Calculated properties

ordered In₀.₇₅Ga₀.₂₅S [Pm], neutral S vacancy (site 4 of 4), 32-atom cell
functional: DFT (PBEsol)
average outward relaxation of the first-neighbor shell around the defect: -0.334 angstrom
largest atomic shift in the host crystal: 0.422 angstrom

Zn3Mo2O9 [P21/m], Re substituting for Zn (site 3 of 3), 1 in 6
functional: MVS
net magnetic moment of the simulation cell (spin only): 0.998 μB
maximum site-projected spin moment: 0.940 μB

Lu₂Si₂O₇ [P4₁2₁2], neutral O vacancy (site 2 of 4), 44-atom cell
functional: DD-RSH-CAM
calculated max. energy gap near E_F: 5.476 eV
calculated ε(lowest unoccupied) − ε(highest occupied): 5.476 eV
expt.: undoped Lu2Si2O7 (C2/m): optical gap = 7.15 eV (10 K, exciton peak in synchrotron VUV luminescence excitation)

Mg2ZnS2Se [Cmc21], (100) surface, 6.0 Å film
functional: r2SCAN meta-GGA
surface energy per unit area: 0.7 J/m^2

(010) La₃Ni₂Ge₂ surface [Immm], 8.6 Å film
functional: N12
density of states N(E) averaged over approximately E_F ± 0.2 eV: 0.817 states/eV per atom

Ge₁₁Si [C2], As on the Ge site (site 1 of 6), 1 in 44
functional: rev-vdW-DF2
remark: doubtful: it includes the strain energy of another functional's geometry
energy of substitution: 0.1 eV

(10-10) NiAs-type AlP surface [P6₃/mmc], 15.5 Å film
functional: MGGAC
density of states N(E) averaged over approximately E_F ± 0.2 eV: 0.102 states/eV per atom

Hf₆CuTe₂, slab model of the (10-10) surface, about 13 Å thick (on the ordered crystal's own axes), with Ti for the outermost Hf
functional: DFT (PBEsol)
near-E_F spin polarization: 23.09 %
maximum site-projected spin moment: 0.971 μB

MgPd₆Ag₅ [C2/m], neutral Ag vacancy (site 1 of 3), 36-atom cell, from the pure elements
functional: r2SCAN+D3(BJ)
formation energy: 1.6 eV

(010) Fe₅Ga surface [C2/m], 8.0 Å film
functional: r2SCAN meta-GGA
work function: 4.7 eV

LiLa₂FeO₆ [R-3], Ge on the Fe site, 1 in 4
functional: r2SCAN+rVV10
remark: not the ground state
energy of substitution: 0.3 eV

Sc₂CrH₆ [Fm-3m], vanadium on the Cr site, 1 in 4
functional: HSE06 hybrid DFT
remark: doubtful: it includes the strain energy of another functional's geometry
energy of substitution: 0.0 eV

AlNbCN [P3m1], neutral Al-on-C antisite defect, 36-atom cell
functional: HISS
density of states N(E) averaged over approximately E_F ± 0.4 eV: 0.249 states/eV per atom

Ba2Pt3PdZn4 [P-4m2], neutral Zn vacancy (site 3 of 3), 30-atom cell, from the pure elements
functional: HSE06 hybrid DFT
remark: doubtful: it includes the strain energy of another functional's geometry
formation energy: 1.2 eV

(100) ZrTaCoSi₂ surface [I-4m2], 5.7 Å film
functional: HSE12s
density of states N(E) averaged over approximately E_F ± 0.2 eV: 0.425 states/eV per atom
near-E_F spin polarization: 6.06 %
maximum site-projected spin moment: 1.917 μB

(010) Cu₃BiSe₄ surface [Pmn2₁], 13.7 Å film
functional: r2SCAN meta-GGA
density of states N(E) averaged over approximately E_F ± 0.2 eV: 0.737 states/eV per atom